Formula, Space group, Case, Theory, Remark, Result, lab value
HgMg2Ba3B3O9F3, #146, -, r2SCAN+rVV10, -, computed smallest direct gap 3.174 eV, -
ordered Cd0.375Zn0.625, #25, at 12 gigapascals, DFT-LDA, -, density of states within about 0.2 eV of the Fermi level 0.243 states/eV per atom, -
ZnGa2O4, #160, -, DFT (PBE), -, energy of formation -1.7 eV per atom, -
Pd5PtFe6, #123, -0.8% uniaxial strain parallel to [100], DFT (PBE), -, volume 14 Å³ per atom, -
Fe6TiSi6, #191, -, PW91, -, net moment 0.6 μB per atom, -
ordered AlP0.5As0.5, #156, -, PBE0@PBE, -, computed smallest direct gap 3.377 eV, -
MnTl2GeTe4, #121, "under biaxial strain of +2.4% in the (001) plane, other dimensions fixed", SevenNet-0 (machine-learned potential), -, "energy relative to the unstrained cell 4.874 meV/atom; mean in-plane stress, positive in tension 0.932 GPa", -
SnSe2, Fd-3m, on the lattice of SnS2, PBE+D3, doubtful, density of states within about 0.4 eV of the Fermi level 0.201 states/eV per atom, -
monoclinic H2CdO2, -, -2% uniaxial strain parallel to [100], DFT (PBEsol), -, "energy relative to the unstrained cell 0.508 meV/atom; uniaxial stress, positive in tension -0.768 GPa", -
HgAg2SiO4, #7, +1.6% uniaxial strain parallel to [010], HSE06 hybrid DFT, -, computed band gap 1.1 eV, -
SnBi2SrO6, #155, -, DFT (PBE), -, density 6.917 g/cm³; mean distance to the nearest neighbour 2.148 Å; lattice constant a 6.151 Å; lattice constant c 15.83 Å; mean distance from the Bi site to its 6 nearest neighbours 2.393 Å, -
InGaYN3, #156, -, DFT (PBEsol), doubtful, hole mass (harmonic mean over directions) 0.665 m_e, -
ordered W0.5Mo0.5S2, #160, (0001)-plane biaxial strain: +3%, PBE+D3(BJ), -, lattice constant a 3.249 Å; lattice constant c 35.53 Å; density 6.259 g/cm³; mean distance to the nearest neighbour 2.424 Å; shortest distance from S to its first shell of neighbours 2.421 Å; longest distance from S to its first shell of neighbours 2.428 Å, -
CaCl2-type CaBr2, -, -, PW91, -, volume 33 Å³ per atom, volume 32.74 Å³/atom (diffraction)
Al2Cu5Pt, #166, -, BLYP, -, density of states within about 0.2 eV of the Fermi level 0.258 states/eV per atom, -
paraelectric LiNbO3, R-3c, -, DFT (PBE), -, computed band gap 2.6 eV, "LiNbO3 (trigonal, R3c): band gap 4.2 eV (single crystal)"
VHfO4, #109, -, PET-OMat-S (machine-learned potential), -, shear modulus (Hill average) 97.99 GPa; Young's modulus (Hill average) 254.4 GPa; elastic constant C11 433.2 GPa; elastic constant C12 35.44 GPa; elastic constant C13 147.4 GPa; elastic constant C33 365.9 GPa, -
BiSbSeTe2, Cm, -, PBEsol+D3(BJ), -, energy relative to the C2/m order with 56% unlike pairs 0.940 meV/atom, -
B2 RhY, -, -, DFT (PBEsol), -, longitudinal speed of sound in a polycrystal 4.570 km/s; transverse speed of sound in a polycrystal 2.130 km/s; elastic Debye temperature 266.0 K, -
Ni6WTa, #187, (0001)-plane biaxial strain: -1.6%, r2SCAN meta-GGA, -, volume 12 Å³ per atom, -
SiSn, Pmma, -, DFT (PBEsol), -, longest distance from Si to its first shell of neighbours 2.589 Å, -
ordered Mg0.5Zn0.5O, #31, -, PET-OMat-S (machine-learned potential), -, volume 13 Å³ per atom, -
BaSrTi2O6, Amm2, -, DFT (PBEsol), -, lattice constant a 7.848 Å; lattice constant b 5.581 Å; lattice constant c 5.592 Å; density 5.651 g/cm³; mean distance to the nearest neighbour 2.069 Å; shortest distance from Sr to its first shell of neighbours 2.681 Å, -
wurtzite ZnS, P63mc, -, PBEsol+D3(BJ), -, volume 19 Å³ per atom, volume 19.81 Å³/atom (diffraction)
Ni2CoSi6, #164, +1.2% uniaxial strain parallel to [0001], DFT (PBEsol), -, "density of states within about 0.2 eV of the Fermi level 0.184 states/eV per atom; uniaxial stress, positive in tension 3.229 GPa", -
ordered Hf0.25Zr0.75O2, #38, +0.5% uniaxial strain parallel to [100], DFT (PBEsol), -, volume 11 Å³ per atom, -
ordered Mg0.5Hg0.5Se, #115, lattice parameters set to CdHgSe2 values, CHGNet 0.3.0 (machine-learned potential), -, shear modulus (Hill average) 4.69 GPa; Young's modulus (Hill average) 13.48 GPa; elastic constant C11 47.52 GPa; elastic constant C12 30.63 GPa; elastic constant C13 32.05 GPa; elastic constant C33 37.14 GPa, -
Sn2Ru, #140, at 20 gigapascals, DFT (PBEsol), -, volume 17 Å³ per atom, Sn2Ru (I4/mcm) at ambient pressure: volume 19.37 Å³/atom (diffraction)
CrMo2NbN4, #10, (100)-plane biaxial strain: -1.5%, DFT (PBE), -, longest distance from Cr to its first shell of neighbours 2.108 Å; strain normal to the (100) plane 1.266 %, -
Co9HfTaTi, #99, -, SevenNet-0 (machine-learned potential), -, elastic constant C44 77.41 GPa; Poisson's ratio (Hill average) 0.368; longitudinal speed of sound in a polycrystal 4.824 km/s; transverse speed of sound in a polycrystal 2.204 km/s; elastic Debye temperature 321.5 K, -
ordered Ge0.1Si0.9, #82, -, DFT (PBE), doubtful, mean electron mass 0.27 electron masses, -
GaIn2Te3, -, nanosheet, DFT (PBE), -, ionization potential 5.4 eV, -